Simulation summary

Within PBE0@PBE, trigonal calcium magnesium antimonide CaMg₂Sb₂ (space group #164) (biaxial ε∥ = -0.5%, (0001) plane) is found to have a calculated band gap of 2.06 eV.

Within GFN1-xTB (tight binding), cubic C (space group #227) (-0.8% uniaxial strain parallel to [001]) is found to have a lowest optical phonon at the zone centre (negative if imaginary) of 1325 cm⁻¹.

Within PBEsol, tetragonal intermetallic TiMoAl₂ (space group #139) is found to have a volume of 15.2 Å³ per atom.

cubic In₄SbN₃ (space group #215) was studied in PBEsol (remark: doubtful), where its density of states within about 0.4 eV of the Fermi level equals 0.268 states/eV per atom.

cubic F₂Pb was studied in PET-OMAD-S (machine-learned potential), where its shear modulus (Hill average) equals 19.09 GPa, its Young's modulus (Hill average) equals 52.33 GPa, its elastic constant C11 equals 95.65 GPa, its elastic constant C12 equals 53.61 GPa, its elastic constant C44 equals 17.90 GPa and its Poisson's ratio (Hill average) equals 0.371. In experiments on F2Pb (Fm-3m), the shear modulus is 22.7 GPa (β), the Young's modulus is 60.6 GPa (β), the C11 is 88.8 GPa (cubic, single crystal, 300 K), the C12 is 47.2 GPa (fluorite, single crystal), the C44 is 24.54 GPa (fluorite, single crystal) and the Poisson's ratio is 0.334 (fluorite, 298 K, Hill average of single-crystal elastic constants, resonance).

Within PBEsol, B2 PdCa is found to have a Poisson's ratio (Hill average) of 0.350, a longitudinal speed of sound in a polycrystal of 3.953 km/s, a transverse speed of sound in a polycrystal of 1.898 km/s and an elastic Debye temperature of 230.6 K.

Within SevenNet-l3i5 (machine-learned potential), CaAl2C2 (space group P-3m1) (remark: without LO-TO splitting) is found to have a highest zone-center phonon of 551 cm⁻¹.

beta-brass (CuZn) (space group Pm-3m) was studied in PBEsol, where its volume equals 12.3 Å³ per atom. Measurements on CuZn (Pm-3m) find a volume of 12.77 Å³/atom (diffraction).

Within PBEsol, tetragonal scandium aluminum nitride ScAlN₂ (space group #115) (biaxial ε∥ = +2%, (001) plane) is found to have a strain normal to the (001) plane of -2.740 %.

tetragonal GaBP₂ (space group #115) was studied in PBEsol0, where its calculated smallest direct gap equals 2.089 eV.

Within LDA, the gallium phosphide GaP (remark: doubtful) is found to have an electron effective mass of 0.30 electron masses. As measured, it has an electron mass of 0.35 m_e (zincblende).

Within r2SCAN, hexagonal tantalum tungsten nitride TaW₂N₃ (space group #189) is found to have a phonon-limited resistivity at 300 K of 25.4 μΩ cm.

ZrTaB2 (space group P4/mmm) was studied in MACE-MPA-0 (machine-learned potential), where its lowest optical phonon at the zone centre (negative if imaginary) equals 137.8 cm⁻¹.

Within CHGNet 0.3.0 (machine-learned potential), 3C-SiC (+4.5% uniaxial deformation along [111], cell otherwise fixed) is found to have an energy relative to the unstrained cell of 20.70 meV/atom and a uniaxial stress, positive in tension of 14.17 GPa.

CaGaSnH (space group P3m1) was studied in PET-OMAD-S (machine-learned potential), where its bulk modulus equals 45 GPa.

delafossite CuInO2 (space group R-3m) (at 9 GPa) was studied in PBEsol, where its change in volume equals -6.084 %.